Computed values

## monoclinic ordered InSe0.25S0.75 [Cm], -1% (100) biaxial strain
vdW-DF3-opt2 results
computed smallest direct gap: 0.714 eV

## orthorhombic MgSr2Sb2 [Cmc21], uniaxial ε_[001] = -2.4%, ε_⊥ = 0
DD-r2SCANH results
computed smallest direct gap: 1.856 eV

## rhombohedral potassium niobate [R-3]
r²SCAN results
computed smallest direct gap: 4.499 eV

## tetragonal aluminum arsenide [P42/mnm]
r2SCAN+D3(BJ) results
computed smallest direct gap: 1.994 eV
lab value: AlAs (F-43m): smallest direct gap 3.1 eV (300 K, at Gamma)

## monoclinic magnesium metavanadate [C2/m]
GW (G₀W₀@HSE06) results
remark: doubtful: a label or description may not fit the structure that was computed
computed smallest direct gap: 5.617 eV

## orthorhombic Zn3CdBeSe5 [Imm2]
PBEsol results
computed smallest direct gap: 1.275 eV

## orthorhombic ordered In0.4Al0.6Sb [Imm2]
HISS results
computed smallest direct gap: 1.753 eV

## tetragonal ordered Cd0.5Zn0.5GeP2 [I-4]
M06-SX results
computed smallest direct gap: 2.037 eV

## orthorhombic SnSi5 [Imm2]
evGW0@PBEsol results
computed smallest direct gap: 1.062 eV

## rhombohedral PbIn2CdO6 [R-3]
M06 results
computed smallest direct gap: 2.048 eV

## rhombohedral ordered Ga0.4Al0.6P0.6As0.4 [R3m]
BLYP results
computed smallest direct gap: 1.324 eV

## trigonal LuBaO6I [P312], +2% (0001) biaxial strain
HSE06 results
computed smallest direct gap: 4.104 eV
energy relative to the unstrained cell: 9.088 meV/atom
mean in-plane stress, positive in tension: 4.354 GPa

## B4 magnesium selenide, -2.4% (10-10) biaxial strain
SOGGA11 results
computed smallest direct gap: 2.999 eV
lab value: unstrained MgSe (zincblende, F-43m): band gap 4.0 eV

## NaSnBr3 [Cmc21]
HSE06 results
computed smallest direct gap: 3.178 eV

## Na2HfTeO6 [R-3]
r²SCAN results
computed smallest direct gap: 3.839 eV

## trigonal ZnHgMg4Te6 [P3m1], in the unit cell of Cd4HgZnTe6
HSE06 results
computed smallest direct gap: 1.425 eV

## trigonal Sn2HfS3Se3 [P3m1]
GW (G₀W₀@PBEsol) results
computed smallest direct gap: 1.968 eV

## tetragonal TiRb2Cl4Br2 [I4/mmm], +2.4% biaxial strain in (001), no Poisson relaxation
HSE06 results
computed smallest direct gap: 3.157 eV

## Cs2Na2Mg4SbAs3 [I4mm]
LAK results
computed smallest direct gap: 1.428 eV

## CsIrTe2 [P-3m1]
RS-DDH results
computed smallest direct gap: 1.779 eV

## monoclinic PdS6F2 [C2/m]
HSE06 results
computed smallest direct gap: 2.571 eV

## PdSeO3 [P21/m], -0.8% biaxial strain in the (001) plane
HSE06 results
computed smallest direct gap: 3.140 eV

## orthorhombic strontium zinc oxide [Cmcm]
r2SCANh results
computed smallest direct gap: 3.565 eV
lab value: SrZnO2 (Pnma): band gap 3.95 eV (nanostructure, optical absorption edge)

## CsRbH4N2 [Pm]
HSE06 results
computed smallest direct gap: 3.310 eV